Computed values

Within PET-MAD-S 1.6 (machine-learned potential), Pb2GeTe2F2 (P-4m2) (remark: without LO-TO splitting) is found to have a highest phonon wavenumber at q = 0 (without LO–TO splitting) of 223 cm-1.
HfZrMoRh (P4mm) was studied in DFT (r2SCAN) (remark: doubtful: differences from other cells or methods may come from unequal k-meshes, smearings or other settings; without LO-TO splitting), where its highest phonon wavenumber at q = 0 (without LO–TO splitting) equals 216 cm-1.
In experiments on CuGaS2 (I-42d), the highest zone-centre phonon is 372 cm⁻¹ (chalcopyrite, Raman spectroscopy). Within DFT (LDA), chalcopyrite CuGaS2 (remark: without LO-TO splitting) is found to have a highest phonon wavenumber at q = 0 (without LO–TO splitting) of 369 cm-1.
AuIrSe2 (R-3m) was studied in DFT (PBEsol) (remark: without LO-TO splitting), where its highest phonon wavenumber at q = 0 (without LO–TO splitting) equals 280 cm-1.
Within optB88-vdW, Cu2AlBS4 (I-4) (remark: without LO-TO splitting) is found to have a highest phonon wavenumber at q = 0 (without LO–TO splitting) of 581 cm-1.
AgCaAsS4 (I-4) was studied in DFT (r2SCAN) (remark: without LO-TO splitting), where its highest phonon wavenumber at q = 0 (without LO–TO splitting) equals 401 cm-1.
Within DFT (PBEsol), wurtz-stannite Cu2CdSiS4 (remark: without LO-TO splitting) is found to have a highest phonon wavenumber at q = 0 (without LO–TO splitting) of 512 cm-1.
SnSi4Ge2C (Pm) was studied in DFT (PBEsol) (remark: without LO-TO splitting), where its highest phonon wavenumber at q = 0 (without LO–TO splitting) equals 748 cm-1.
CsCl-type CaPd (Pm-3m) was studied in DFT (PBEsol) (remark: without LO-TO splitting), where its highest phonon wavenumber at q = 0 (without LO–TO splitting) equals 162 cm-1.
Ca2ZnGa (Fm-3m) was studied in hybrid DFT (HSE06) (remark: without LO-TO splitting), where its highest phonon wavenumber at q = 0 (without LO–TO splitting) equals 193 cm-1.
In experiments on WSi2 (I4/mmm), the highest zone-centre phonon is 450 cm⁻¹ (film, Raman scattering). hexagonal WSi2 (P6_222) (+1.6% [11-20] uniaxial strain, lateral dimensions fixed) was studied in PET-MAD-S 1.6 (machine-learned potential) (remark: without LO-TO splitting), where its highest phonon wavenumber at q = 0 (without LO–TO splitting) equals 427 cm-1.
V2MoO8 (Cmm2) was studied in DFT (PBEsol) (remark: without LO-TO splitting), where its highest phonon wavenumber at q = 0 (without LO–TO splitting) equals 970 cm-1.
Within MACE-MPA-0 (machine-learned potential), Zn4SnTe5 (I4/mmm) (remark: without LO-TO splitting) is found to have a highest phonon wavenumber at q = 0 (without LO–TO splitting) of 127 cm-1.
PbZnSe2 (I-42d) was studied in DFT (PBEsol) (remark: without LO-TO splitting), where its highest phonon wavenumber at q = 0 (without LO–TO splitting) equals 226 cm-1.
Within DFT (PBEsol), cubic TiC (remark: without LO-TO splitting) is found to have a highest phonon wavenumber at q = 0 (without LO–TO splitting) of 541 cm-1.
Within rVV10, InSiS3 (P-31m) (+1% (0001) biaxial strain) (remark: without LO-TO splitting) is found to have a highest phonon wavenumber at q = 0 (without LO–TO splitting) of 550 cm-1.
BaC2N2Se2 (C2/c) was studied in DFT (PBEsol) (remark: without LO-TO splitting), where its highest phonon wavenumber at q = 0 (without LO–TO splitting) equals 2036 cm-1.
PdSb2 (Fm-3m) was studied in DFT (r2SCAN) (remark: without LO-TO splitting), where its highest phonon wavenumber at q = 0 (without LO–TO splitting) equals 115 cm-1.
HgTlGaSnBr4 (Cm) was studied in DFT (r2SCAN) (remark: without LO-TO splitting), where its highest phonon wavenumber at q = 0 (without LO–TO splitting) equals 132 cm-1.
Within r2SCAN+rVV10, Ba2ZrPbO6 (I4/m) (remark: without LO-TO splitting) is found to have a highest phonon wavenumber at q = 0 (without LO–TO splitting) of 746 cm-1.
Within MACE-MPA-0 (machine-learned potential), BeSeO4 (I-4) (remark: without LO-TO splitting) is found to have a highest phonon wavenumber at q = 0 (without LO–TO splitting) of 845 cm-1.
Within PET-OMAD-S (machine-learned potential), Al4BAs5 (R3m) (remark: without LO-TO splitting) is found to have a highest phonon wavenumber at q = 0 (without LO–TO splitting) of 617 cm-1.
L10 VPt was studied in DFT (r2SCAN) (remark: without LO-TO splitting), where its highest phonon wavenumber at q = 0 (without LO–TO splitting) equals 235 cm-1.
Within DFT (r2SCAN), ordered In0.2Al0.8Sb (Imm2) (+3% (001) biaxial strain) (remark: without LO-TO splitting) is found to have a highest phonon wavenumber at q = 0 (without LO–TO splitting) of 305 cm-1.
Within DFT (r2SCAN), MgPd2Ga (P4/mmm) (remark: without LO-TO splitting) is found to have a highest phonon wavenumber at q = 0 (without LO–TO splitting) of 286 cm-1.
Ta2V (P4/nmm) (using the Ta2Mo cell parameters) was studied in PET-OMat-S (machine-learned potential) (remark: without LO-TO splitting), where its highest phonon wavenumber at q = 0 (without LO–TO splitting) equals 191 cm-1.
In experiments on SiO2 (rutile (stishovite), P42/mnm), the highest zone-centre phonon is 967 cm⁻¹ (Raman scattering). SiO2 (I-4) was studied in DFT (r2SCAN) (remark: without LO-TO splitting), where its highest phonon wavenumber at q = 0 (without LO–TO splitting) equals 1191 cm-1.
InGa6P5As2 (R3m) was studied in PET-OMat-S (machine-learned potential) (remark: without LO-TO splitting), where its highest phonon wavenumber at q = 0 (without LO–TO splitting) equals 362 cm-1.
ferroelectric LiTaO3 (-3% uniaxial deformation along [0001]) was studied in DFT (r2SCAN) (remark: without LO-TO splitting), where its highest phonon wavenumber at q = 0 (without LO–TO splitting) equals 929 cm-1.
LuScCu2O2Se2 (P4mm) was studied in hybrid DFT (HSE06) (remark: without LO-TO splitting), where its highest phonon wavenumber at q = 0 (without LO–TO splitting) equals 556 cm-1.
ordered Hf0.25Zr0.75Se0.25Te1.75 (Pm) was studied in r2SCAN+D3(BJ) (remark: without LO-TO splitting), where its highest phonon wavenumber at q = 0 (without LO–TO splitting) equals 226 cm-1.
Within SevenNet-0 (machine-learned potential), MoNb6In (Pm-3) (remark: without LO-TO splitting) is found to have a highest phonon wavenumber at q = 0 (without LO–TO splitting) of 211 cm-1.